Mg4SSe3 (R3m) was studied in PET-MAD-S 1.6 (machine-learned potential), where its volume equals 25.4 Å³/atom.
Within optB88-vdW, B19 WIr ((100) biaxial strain, ε = +1.5%) is found to have a volume of 15.5 Å³/atom. As measured, unstrained WIr (Pmma) has a volume of 14.78 Å³/atom (diffraction).
Within mTASK, Cs2CaMgSb2 (P-4m2) is found to have a hole mass (harmonic mean over directions) of 1.005 m_e.
TiRuFeGe (F-43m) (+3% uniaxial strain along [001]) was studied in HSE06, where its density equals 8.883 g/cm³, its mean distance to the nearest neighbour equals 2.564 Å, its shortest distance from Ge to its first shell of neighbours equals 2.564 Å, its longest distance from Ge to its first shell of neighbours equals 2.564 Å and its mean transverse strain equals -0.747 %.
Within PET-OMAD-S (machine-learned potential), HfWGeSi3 (P4mm) (remark: without LO-TO splitting) is found to have a highest zone-center phonon frequency of 347 cm-1.
Within LDA, B19 VPt (Pmma) (+1.6% strain along [010], no Poisson relaxation) is found to have a density of states within about 0.2 eV of the Fermi level of 1.016 states/eV per atom and a mean Fermi velocity of 3.035 10⁵ m/s.
Ti2Si3C5 (R3m) was studied in PBEsol, where its bulk modulus equals 198 GPa.
Within PBEsol, KRbMgZn2Se4 (Cm) is found to have a lowest optical phonon at the zone centre (negative if imaginary) of 57.04 cm⁻¹, a mean electronic relative permittivity of 5.414 and a long-wavelength refractive index (mean over directions) of 2.327.
Within PBEsol, LaZrCo2Ge2 (P-3m1) (remark: without LO-TO splitting) is found to have a highest zone-center phonon frequency of 237 cm-1.
AgHg2AlS4 (I-42m) was studied in PBEsol, where its lowest optical phonon at the zone centre (negative if imaginary) equals 28.22 cm⁻¹.
Nb3TaMo4 (P4/mmm) was studied in HSE06, where its lowest optical phonon at the zone centre (negative if imaginary) equals 53.54 cm⁻¹.
Within TM, CdSn3S4 (P4/mmm) (remark: doubtful: it includes the strain energy of another functional's geometry) is found to have a formation energy of -0.50 eV/atom.
LaY2Cd (P4/mmm) (cell parameters taken from LaY2In) was studied in r2SCAN, where its mean distance to the nearest neighbour equals 3.340 Å and its mean distance from the Cd site to its 12 nearest neighbours equals 3.376 Å.
Li2MgHgF6 (R3) (+1% uniaxial strain along [0001]) was studied in PBEsol, where its energy relative to the unstrained cell equals 0.202 meV/atom and its uniaxial stress, positive in tension equals 0.572 GPa.
Within HSE06, Rh3Pt3Au2Zn4 (I4/mmm) is found to have a calculated band gap of 0.00 eV.
Ag2CoSiO4 (I-42m) was studied in PBEsol, where its lowest optical phonon at the zone centre (negative if imaginary) equals 23.42 cm⁻¹.
Within LDA+U, Hf2TiO6 (C2/m) is found to have a mean electron effective mass of 1.76 m_e.
Within r2SCAN+D3(BJ)-ATM, LaLuNb2O8 (Cm) (remark: doubtful: it includes the strain energy of another functional's geometry) is found to have a formation energy of -3.35 eV/atom.
TaNb4 (I4/mmm) was studied in r2SCAN, where its density of states within about 0.2 eV of the Fermi level equals 1.407 states/eV per atom, its Drude plasma energy (mean over directions) equals 8.359 eV, its Drude plasma energy (in the basal plane) equals 8.526 eV, its Drude plasma energy (along c) equals 8.014 eV, its resistivity times mean free path, ρλ (mean over directions) equals 4.395 10⁻¹⁶ Ω m² and its resistivity times mean free path, ρλ (in the basal plane) equals 4.192 10⁻¹⁶ Ω m².
Within r2SCAN+D4, Cs2ThI2Br4 (C2/m) is found to have a volume of 42.1 Å³/atom.
Within DD-PBE0, ScKF4 (P4/mmm) is found to have a calculated smallest direct gap of 10.86 eV.
silicon(IV) sulfide (SiS2) (Pna21) was studied in HISS, where its calculated smallest direct gap equals 4.927 eV.
GeSn4S5 (R-3m) was studied in MACE-MPA-0 (machine-learned potential), where its shear modulus (Hill average) equals 22.69 GPa, its Young's modulus (Hill average) equals 60.52 GPa, its elastic constant C11 equals 87.97 GPa, its elastic constant C12 equals 39.21 GPa, its elastic constant C13 equals 52.64 GPa and its elastic constant C33 equals 81.83 GPa.
ZrO2 (P42/nmc) (+3% shear strain between [100] and [001]) was studied in PET-OMAD-S+D3(BJ) (machine-learned potential), where its energy relative to the unstrained cell equals 1.578 meV/atom and its shear stress equals 1.520 GPa.